Simulation summary

Compound & Space group & System & Theory & Remark & Result & experiment \\
\hline
TaTiRu2 & P4/mmm & (110) surface, 4.4 Å film & r2SCAN meta-GGA & - & density of states within about 0.2 eV of the Fermi level 0.703 states/eV per atom & - \\
tetradymite-type Bi2Te2Se & R-3m & - & HSEsol & - & calculated smallest direct gap 0.582 eV & band gap 0.3 eV \\
AlGaAs₂ & No. 8 & - & r2SCAN meta-GGA & - & lattice constant a 14.89 Å; lattice constant b 4.002 Å; lattice constant c 6.925 Å; β of the conventional cell 117.7 ° & - \\
altaite (PbTe) & - & (001)-oriented surface, slab thickness = 9.8 Å & DFT-LDA & doubtful: it includes the strain energy of another functional's geometry & surface energy 0.32 J/m² & - \\
In₂Ga₂SSe₃ & No. 156 & neutral Se vacancy (site 2 of 3), biaxial ε∥ = +1%, (0001) plane in the ordered lattice's basis, cell size 32 atoms, μi at pure-element values & r2SCAN+D4+SOC & doubtful: it includes the strain energy of another functional's geometry & defect formation energy 3.47 eV & - \\
Ge2SiN4 & Cc & - & DFT (PBEsol) & - & calculated widest gap near the Fermi level 2.313 eV; calculated gap between filled and empty levels 2.313 eV & - \\
hcp Pd & No. 194 & (10-10)-oriented surface, slab thickness = 18.8 Å & MEAM (force field) & - & surface energy 1.44 J/m² & Pd (fcc, Fm-3m): mean surface energy 2.1 J/m² \\
Au & - & (111)-oriented surface, slab thickness = 11.8 Å & PBE+D4 & - & density of states within about 0.2 eV of the Fermi level 0.312 states/eV per atom & - \\
wurtzite AgBr & - & (11-20)-oriented surface, slab thickness = 4.4 Å & DFT (PBE) & - & calculated smallest direct gap 2.152 eV & bulk AgBr (phase not stated): smallest direct gap 4.44 eV (4.2 K, exciton peak plus binding energy, optical absorption) \\
Sn₂GeSe₆ & No. 12 & two-dimensional structure, 2L & PBE+D3(BJ) & - & ionization potential 5.74 eV & - \\
ringwoodite (Mg₂SiO₄) & - & neutral H at an interstitial site, 28-atom simulation cell, with respect to the elemental phases & DFT (PBEsol) & - & defect formation energy 4.02 eV & - \\
PtSn₄ & No. 68 & - & DFT (PBE) & - & volume 24.6 Å³ per atom & volume 23.39 Å³/atom (diffraction) \\
Ge₃CSi₁₂ & No. 119 & - & PET-MAD-S 1.6 (machine-learned potential) & - & energy of mixing from GeSi3 and CSi3 in the P-4m2 structure 63.33 meV/atom & - \\
SrTaNO₂ & No. 26 & (010)-oriented surface, slab thickness = 17.2 Å & DFT (PBEsol) & - & calculated band gap 1.58 eV & bulk SrTaNO2 (perovskite, I4/mcm): optical gap 2.1 eV (powder, from absorption onset wavelength, diffuse reflectance) \\
Ga₆P₂As₃Sb & No. 8 & - & SCAN & doubtful: it includes the strain energy of another functional's geometry & energy of formation -0.32 eV per atom & - \\
Al₂PAs & No. 160 & (11-20)-oriented surface, slab thickness = 11.8 Å & DFT (PBEsol) & - & mean distance to the nearest neighbour 2.372 Å; distance between the film's outermost nuclei 10.53 Å; shortest distance between two atoms 2.322 Å & - \\